{"compound": "Al₂InN₃", "space_group": "Cmc2₁", "system": "In_Al⁰ (site 1 of 2), supercell of 24 atoms", "method": "DFT (PBE)", "calculated maximum gap around the Fermi energy [eV]": 1.482, "calculated HOMO-LUMO gap [eV]": 1.482}
{"compound": "ordered Sn₀.₅Ge₀.₅Sb₂Te₄", "space_group": "C2/m", "method": "rev-vdW-DF2", "average volume per atom [Å^3/atom]": 31.9}
{"compound": "NiCdSe₂", "space_group": "R3m", "system": "(112̄0) slab, film thickness 4.1 Å", "method": "DFT (PBEsol)", "magnetic moment [Bohr magnetons per atom]": 0.17}
{"compound": "Al₄YN₅", "space_group": "C2/m", "system": "(100) slab, film thickness 13.0 Å", "method": "DFT (LDA)", "remark": "doubtful: it includes the strain energy of another functional's geometry", "surface energy γ [J/m²]": 2.81}
{"compound": "Si₄GeC₃", "space_group": "P4̄3m", "method": "rSCAN", "mixing enthalpy with respect to F4̄3m SiGe and F4̄3m SiC [meV per atom]": 433.2}
{"compound": "Ga₆P₅N", "space_group": "P31m", "method": "DFT (PBE)", "remark": "doubtful", "static dielectric constant ε_0": 13.3}
{"compound": "IrGe", "space_group": "Pnma", "system": "(001) slab, film thickness 12.5 Å", "method": "r2SCAN+rVV10", "remark": "doubtful: the average over energy may be far from the value at the Fermi level itself, and can even change the other way", "N(E) within ~0.2 eV of E_F [states/eV per atom]": 0.377}
{"compound": "CoScTe", "space_group": "F4̄3m", "system": "(110) slab, film thickness 4.3 Å", "method": "PET-OMat-S (machine-learned potential)", "surface energy γ [J/m²]": 1.04}
{"compound": "CoAgSn2", "space_group": "Pmn21", "system": "(100) surface, 5.8 Å film", "method": "PET-OMat-S (machine-learned potential)", "surface energy γ [J/m²]": 0.70}
{"compound": "c-boron phosphide", "method": "DFT (r2SCAN)", "calculated maximum gap around the Fermi energy [eV]": 1.532, "calculated HOMO-LUMO gap [eV]": 1.532, "measured": "band gap 2.1 eV (zincblende, 300 K)"}
{"compound": "ZnPt₃", "system": "thin film exposing the (111) face, ~9 Å thick, outermost Zn replaced by Al", "method": "WC", "N(E) within ~0.2 eV of E_F [states/eV per atom]": 0.851}
{"compound": "AlGaO₃", "space_group": "R3m", "system": "isolated sheet, 1L", "method": "hybrid DFT (HSE06)", "calculated lowest direct bandgap [eV]": 3.760, "measured": "AlGaO3 (alloy, R-3c): band gap 6.45 eV (film, XPS energy-loss onset)"}